DFT results

[LAK] GeSb2SeTe3 [R3m, no. 160], atomically thin sheet, number of layers: 1: calculated minimum direct band gap = 0.725 eV
[DFT (PBE)] SbScSe2Te [R3m, no. 160], atomically thin sheet, number of layers: 1: calculated minimum direct band gap = 0.673 eV
[r2SCAN+D3(BJ)] BaGeLi2S4(100) surface [I-42m, no. 121], thickness t = 16.7 Å: calculated minimum direct band gap = 2.529 eV [lab value: bulk BaGeLi2S4 (tetragonal, I-42m): band gap 3.66 eV]
[AM05] rutile (O2Ti), (101) slab, thickness t = 9.9 Å: calculated minimum direct band gap = 2.106 eV [lab value: bulk O2Ti (rutile, P42/mnm): smallest direct gap 3.2 eV]
[HSE06@PBE] In2SSe2 [Cm, no. 8]: calculated minimum direct band gap = 1.331 eV
[HSE06@PBE] GeSeSn2Te2(11-20) surface [P3m1, no. 156], thickness t = 4.3 Å: calculated minimum direct band gap = 1.474 eV
[PBE+D3] BP, (110) slab, thickness of about 8 Å, with substitution of the outermost P by As: calculated minimum direct band gap = 1.335 eV
[optB88-vdW] Ruddlesden-Popper Ba2O4Pb(001) surface, thickness t = 6.6 Å: calculated minimum direct band gap = 1.890 eV
[HSE06@PBE] beta-NaS [P63/mmc], (11-20) surface, 6.8 Å film: calculated minimum direct band gap = 2.354 eV
[PBE0@PBE] ε-InSe [P-6m2], sheet, 3 layers: calculated minimum direct band gap = 1.937 eV [lab value: InSe (P-6m2): optical gap 1.9 eV (film, 2 layers, 300 K, photoluminescence)]
[HSE06@PBE] ordered Hf0.5Zr0.5O2(010) surface [Pc, no. 7], thickness t = 5.2 Å: calculated minimum direct band gap = 5.818 eV
[DFT (r2SCAN)] MgO, (110) slab, thickness of about 10 Å, with substitution of the outermost Mg by Zn: calculated minimum direct band gap = 1.645 eV
[DFT-LDA] MoSeTe [Cm, no. 8], atomically thin sheet, 2-layer stack: calculated minimum direct band gap = 0.894 eV
[DFT (r2SCAN)] CdO [F-43m], (110) surface, 14.2 Å film: calculated minimum direct band gap = 0.492 eV [lab value: CdO (Fm-3m): smallest direct gap 2.29 eV (polycrystal, Burstein-shifted, degenerate n-type, 0.9-1.6e20 electrons per cm3, photocurrent quantum-yield spectra)]
[hybrid DFT (HSE06)] ordered Sc0.6In0.2Al0.2N(010) surface [Imm2, no. 44], thickness t = 4.5 Å: calculated minimum direct band gap = 2.323 eV
[HSE06@PBE] t-HfO2(100) surface, thickness t = 5.3 Å: calculated minimum direct band gap = 4.237 eV [lab value: bulk HfO2 (monoclinic, P21/c): smallest direct gap 5.61 eV (powder, 300 K, diffuse reflectance)]